PBEsol gives YSc2Cu3O6 (space group C2/m) (remark: doubtful: it relaxed to a cell whose proportions differ from the given one's by over 8%) a computed energy band gap of 2.33 eV.
LDA gives Sc3C (space group P63/mcm) (on the lattice of Sc3O) a computed energy band gap of 0.00 eV.
HSE06 gives zinc-blende magnesium telluride (-3.6% uniaxial strain along [001], other dimensions held) a computed energy band gap of 3.35 eV. Measurements on unstrained MgTe (F-43m) find a band gap of 3.5 eV (quoted in the Experimental column of Table 1).
r2SCAN predicts that In5GaP4As2 (space group P3m1) (on the lattice of In5GaP4Sb2) (remark: doubtful: the gap is so narrow that the bands may be crossed or inverted) has a computed energy band gap of 0.06 eV.
GW (G0W0@HSE06) gives Tl4H2SeSBr2 (space group Pm) a computed energy band gap of 2.92 eV.
LDA gives H4PbNCl3 (space group R3) a computed energy band gap of 2.46 eV.
HSE06 gives ordered W0.75Mo0.25 (space group Cmmm) a computed energy band gap of 0.00 eV.
HSE06 predicts that Li2V2SeS5 (space group P1) has a computed energy band gap of 1.74 eV.
PBEsol gives Mo4ZnInC2 (space group P-6m2) a computed energy band gap of 0.00 eV.
PBEsol predicts that LuZr3In2 (space group P-3m1) has a computed energy band gap of 0.00 eV.
HSE06 gives SrHfV2O8 (space group C2/m) (+0.75% uniaxial strain along [001]) a computed energy band gap of 4.61 eV.
HSE06 gives SrCuRuGe2 (space group I-4m2) a computed energy band gap of 0.00 eV.